Computed values

## AgBiF4 (P4/mmm)
vdW-DF3-opt2 results
remark: doubtful: it includes the strain energy of another functional's geometry
E<sub>f</sub>: -2.01 eV atom⁻¹

## Y5Ge4 (C2/m)
DFT-HSE06 results
E<sub>f</sub>: -0.92 eV atom⁻¹

## orthorhombic Ca<sub>2</sub>Sr<sub>2</sub>SiGe (Imma)
optPBE-vdW results
E<sub>f</sub>: -0.55 eV atom⁻¹

## tetragonal Zn<sub>6</sub>Cu<sub>4</sub>PdNi (I4/mmm)
DFT-PBEsol results
E<sub>f</sub>: -0.19 eV atom⁻¹

## orthorhombic Pd<sub>3</sub>NiPt<sub>4</sub>Mg (Fmm2)
MACE-MPA-0 (machine-learned potential) results
E<sub>f</sub>: -0.24 eV atom⁻¹

## Co5Pd (P-3m1)
DFT-r2SCAN results
E<sub>f</sub>: 0.05 eV atom⁻¹

## Ta5Cu (C2/m)
SevenNet-l3i5 (machine-learned potential) results
remark: doubtful: it relaxed to a cell whose proportions differ from the given one's by over 8%
E<sub>f</sub>: 0.06 eV atom⁻¹

## orthorhombic GeS<sub>2</sub> (Fdd2)
PBEsol+D3(BJ) results
remark: doubtful: it includes the strain energy of another functional's geometry
E<sub>f</sub>: -0.41 eV atom⁻¹
experiment: GeS2 (P21/c): formation enthalpy -125 kJ/mol, or -0.431 eV per atom (at 298 K, by fluorine bomb calorimetry)

## tetragonal Ti<sub>2</sub>HfC<sub>2</sub>N (I4mm)
DFT (LDA) results
remark: doubtful: it includes the strain energy of another functional's geometry
E<sub>f</sub>: -1.32 eV atom⁻¹

## monoclinic PbSn<sub>3</sub>Zn<sub>2</sub>Ba<sub>3</sub> (Cm)
DFT-HSE06 results
E<sub>f</sub>: -0.59 eV atom⁻¹

## hexagonal Bi<sub>3</sub>Ga<sub>3</sub>Zr<sub>10</sub> (P-62m)
TM results
remark: doubtful: it includes the strain energy of another functional's geometry
E<sub>f</sub>: -0.56 eV atom⁻¹

## tetragonal CuIr<sub>8</sub> (I4/mmm)
DFT-HSE06 results
remark: doubtful: it includes the strain energy of another functional's geometry
E<sub>f</sub>: 0.11 eV atom⁻¹

## Mg2Ge (P-62m)
DFT-HSE06 results
remark: doubtful: it includes the strain energy of another functional's geometry
E<sub>f</sub>: -0.24 eV atom⁻¹
experiment: Mg2Ge (Fm-3m): formation enthalpy -115 kJ/mol (298 K, derived from thermodynamic data)

## YNp3Sb4 (Pm-3m)
DFT-PBEsol results
E<sub>f</sub>: -0.26 eV atom⁻¹

## rhombohedral PdNa<sub>2</sub>Cl<sub>6</sub> (R-3), atomically thin sheet, layer number N = 1
SevenNet-0+D3(BJ) (machine-learned potential) results
remark: doubtful
E<sub>f</sub>: -1.13 eV atom⁻¹

## monoclinic NbZrO<sub>4</sub> (C2/m)
DFT-HSE06 results
remark: doubtful: it includes the strain energy of another functional's geometry
E<sub>f</sub>: -3.04 eV atom⁻¹